First-principles data

r²SCAN predicts that Ga₂Pd₇Sc [I4/mmm] has a bulk modulus of 151 GPa.
r²SCAN predicts that 312 MAX phase C₂SnTi₃ has a bulk modulus of 170 GPa.
r²SCAN predicts that TaP (tantalum phosphide) [P-6m2] has a bulk modulus of 211 GPa. Experimentally, TaP (I41md) has a bulk modulus of 225 GPa (synchrotron XRD in a diamond anvil cell).
r2SCAN+rVV10 gives C₈H₅F [P2₁] a bulk modulus of 10 GPa.